Within r²SCAN, hexagonal La2Ni7 is found to have a mean atomic volume of 14.7 Å³ per atom. In experiments on it, the volume is 15.12 Å³/atom (diffraction).
Within r2SCAN+SOC, triclinic C17H13AgClN3S (space group No. 2) is found to have a spin-splitting energy ΔE (VB) of 0.00 meV, a k-linear spin-splitting coefficient of the valence band of 0.00 eV Å, a SOC-induced conduction-band spin splitting of 0.00 meV and a conduction-band spin-splitting constant α of 0.00 eV Å.
Within r2SCAN+U+rVV10, triclinic C2H9FeNO7P2 (space group No. 2) is found to have a single-crystal elastic constant C11 of 107 GPa, a single-crystal elastic constant C12 of 30.7 GPa, a single-crystal elastic constant C13 of 25.6 GPa, a single-crystal elastic constant C22 of 97.5 GPa, a single-crystal elastic constant C23 of 14.3 GPa and a single-crystal elastic constant C33 of 53.6 GPa.
Within r²SCAN, SrYPd4 (space group F-43m) is found to have a mean atomic volume of 19.4 Å³ per atom.